Benchmark for ReNCl4 (I4)

### Lattice constant c
| source | value | notes |
|---|---|---|
| r²SCAN+rVV10 | 4.014 Å | calculated |
| rev-vdW-DF2 | 3.991 Å | calculated |
| expt. | 4.051 Å | crystal structure determination |

### Lattice constant a
| source | value | notes |
|---|---|---|
| rev-vdW-DF2 | 8.208 Å | calculated |
| r²SCAN+rVV10 | 8.185 Å | calculated |
| expt. | 8.267 Å | crystal structure determination |